SevenNet-l3i5 (machine-learned potential) gives FeCoCdPb (P4mm) an atomic volume of 17 Å³/atom. GFN1-xTB (tight binding) predicts that Ge (Ia3̄, No. 206) (at 3 gigapascals) has an atomic volume of 22 Å³/atom. As measured, Ge (Fd-3m) at ambient pressure has a volume of 22.64 Å³/atom (298 K, diffraction). PET-MAD-S 1.6+D3(BJ) (machine-learned potential) gives ordered MoS₁.₅Se₀.₅ (P3m1, No. 156) (-2% uniaxial deformation along [0001]) an atomic volume of 18 Å³/atom. r²SCAN gives ZnSiN₂ (R3m, No. 160) an atomic volume of 10 Å³/atom.